Computed values

[GGA-PBEsol] L10 PtZn in P4/mmm: average volume per atom = 13.9 Å³/atom [experimental value: volume 14.40 Å³/atom (diffraction)]
[r2SCAN meta-GGA] CsRbLiPO4 in Pnma, no. 62: formation energy = -2.45 eV per atom
[r2SCAN meta-GGA] SrLaAlGeO6 in F-43m: computed minimum direct energy gap = 4.16 eV
[r2SCAN+rVV10] γ-silicon nitride: electron band mass = 0.40 m₀ [experimental value: Si3N4 (amorphous): electron mass 0.5 m_e (film, approximate value)]